Simulation summary

r2SCAN run on monoclinic CaTiP2O8 (space group C2/m) finished: mean atomic volume = 12.2 Å³/atom
LDA run on orthorhombic ordered W0.6Mo0.4 (space group Fmmm), [001] axis strained uniaxially by +0.75% finished: mean atomic volume = 15.4 Å³/atom
r2SCAN run on monoclinic K2Ga2As3 (space group P2_1/c) finished: mean atomic volume = 26.2 Å³/atom [experimental value: volume = 25.95 Å³/atom (diffraction)]
HISS run on Cr3Si-type Nb3Al, [001] axis strained uniaxially by -1.5% finished: mean atomic volume = 17.2 Å³/atom
PBEsol run on hexagonal CoPd3 (space group P6_3/mmc) finished: mean atomic volume = 13.8 Å³/atom
PBEsol run on cubic Y3FeIn (space group Pm-3m) finished: mean atomic volume = 25.9 Å³/atom
r²SCAN+D3(BJ) run on Te2SbAsCl2 (space group Cm) finished: mean atomic volume = 29.3 Å³/atom
r2SCAN run on TiPtGe (space group P4/nmm), +2.25% biaxial strain in the (001) plane finished: mean atomic volume = 18.9 Å³/atom
MACE-MPA-0 (machine-learned potential) run on monoclinic Al2Ga2SnO8 (space group C2/m) finished: mean atomic volume = 11.6 Å³/atom
PBEsol run on orthorhombic CuAgAl2Te4 (space group Aem2) finished: mean atomic volume = 28.5 Å³/atom
r²SCAN+D3(BJ) run on C14H14N4O6 (space group P-1) finished: mean atomic volume = 8.7 Å³/atom [experimental value: volume = 9.09 Å³/atom (100 K, diffraction)]
HSE06 run on tetragonal GaAl4N2As3 (space group I-4m2), at a pressure of 6 GPa finished: mean atomic volume = 16.0 Å³/atom
vdW-DF3-opt2 run on cubic ZnN (space group F-43m) finished: mean atomic volume = 11.7 Å³/atom
HSE06 run on rhombohedral Hg2Zn5S7 (space group R3m) finished: mean atomic volume = 21.6 Å³/atom
HSE06 run on orthorhombic LiCuZnHfS4 (space group P222), [010] axis strained uniaxially by -1% finished: mean atomic volume = 20.6 Å³/atom
r2SCAN run on orthorhombic ordered SnS0.2Te0.8 (space group Imm2) finished: mean atomic volume = 31.7 Å³/atom
GFN1-xTB (tight binding) run on tetragonal TiNbS (space group P4/nmm) (remark: doubtful: it relaxed to a cell whose proportions differ from the given one's by over 8%) finished: mean atomic volume = 15.5 Å³/atom
PET-OMat-S (machine-learned potential) run on monoclinic Hf2S2SeTe (space group P2_1/m) (remark: doubtful: it relaxed to a cell whose proportions differ from the given one's by over 8%) finished: mean atomic volume = 32.3 Å³/atom
r2SCAN run on MgCu2SnSe4 (space group I-4) finished: mean atomic volume = 24.0 Å³/atom
PBEsol run on rhombohedral InGa6N7 (space group R3) finished: mean atomic volume = 11.9 Å³/atom
WC run on V7Ni (space group I4/mmm) finished: mean atomic volume = 12.7 Å³/atom
HSE06 run on cubic Hf4GaO8 (space group F-43m), -1.5% (001) biaxial strain (remark: doubtful: the cells may be in different spin or electronic states, so their differences needn't come from the stated change) finished: mean atomic volume = 15.0 Å³/atom
PBEsol run on orthorhombic Ti2Cu3Al (space group Cmmm) finished: mean atomic volume = 13.6 Å³/atom
PBEsol run on trigonal ordered Hf0.5Ti1.5Sn (space group P3m1) finished: mean atomic volume = 18.5 Å³/atom